DFT results

Task: estimate the PET-OMAD-S (machine-learned potential) result for RbLiZnF6 (space group P312) (remark: without LO-TO splitting).
Answer: highest phonon wavenumber at q = 0 (without LO–TO splitting) 471 cm^-1

Task: estimate the DFT (r2SCAN) result for CaRh2TlSn (space group I4mm) (at 5 GPa) (remark: without LO-TO splitting).
Answer: highest phonon wavenumber at q = 0 (without LO–TO splitting) 250 cm^-1

Task: estimate the DFT (PBEsol) result for rhombohedral cesium hexafluoroniobate (CsNbF<sub>6</sub>) (space group R-3m) (remark: without LO-TO splitting).
Answer: highest phonon wavenumber at q = 0 (without LO–TO splitting) 660 cm^-1

Task: estimate the Stillinger-Weber (force field) result for tetragonal Cd4 Se1 Te4 Zn1 (space group I-4m2) (under biaxial strain of -1.5% in the (001) plane) (remark: without LO-TO splitting).
Answer: highest phonon wavenumber at q = 0 (without LO–TO splitting) 264 cm^-1

Task: estimate the DFT (PBEsol) result for orthorhombic SZO (SrZrO<sub>3</sub>) (space group Pnma) (under biaxial strain of -1% in the (001) plane) (remark: without LO-TO splitting).
Answer: highest phonon wavenumber at q = 0 (without LO–TO splitting) 788 cm^-1

Task: estimate the DFT (PBEsol) result for trigonal Au1 Cu1 Pd1 Sn2 (space group P3m1) (remark: without LO-TO splitting).
Answer: highest phonon wavenumber at q = 0 (without LO–TO splitting) 198 cm^-1

Task: estimate the rVV10 result for tetragonal carbon dioxide (CO<sub>2</sub>) (space group P4<sub>2</sub>/mnm) (at 4 GPa) (remark: without LO-TO splitting).
Answer: highest phonon wavenumber at q = 0 (without LO–TO splitting) 2284 cm^-1
Experimentally, CO2 (alpha-CO2 (cubic), Pa-3) has a highest zone-centre phonon of 2344 cm⁻¹ (film, 65 K, infrared transmission spectroscopy).

Q: What does rVV10 give for Mo2RhS2Se4 (space group P3m1) (remark: without LO-TO splitting)?
A: The highest phonon wavenumber at q = 0 (without LO–TO splitting) is 329 cm^-1.

Q: What does SevenNet-0 (machine-learned potential) give for MgCd2ZnS4 (space group R3m) (remark: without LO-TO splitting)?
A: The highest phonon wavenumber at q = 0 (without LO–TO splitting) is 331 cm^-1.

Q: What does DFT (PBEsol) give for tetragonal Ca3 Hf2 O7 (space group I4/mmm) (remark: without LO-TO splitting)?
A: The highest phonon wavenumber at q = 0 (without LO–TO splitting) is 782 cm^-1.

Task: estimate the DFT (PBEsol) result for tetragonal Hf3 Pd1 Ru2 (space group P4/mmm) (remark: without LO-TO splitting).
Answer: highest phonon wavenumber at q = 0 (without LO–TO splitting) 192 cm^-1

Task: estimate the DFT (PBEsol) result for orthorhombic Al1 Co3 Mn2 (space group Cmmm) (under biaxial strain of +2.25% in the (100) plane) (remark: without LO-TO splitting).
Answer: highest phonon wavenumber at q = 0 (without LO–TO splitting) 384 cm^-1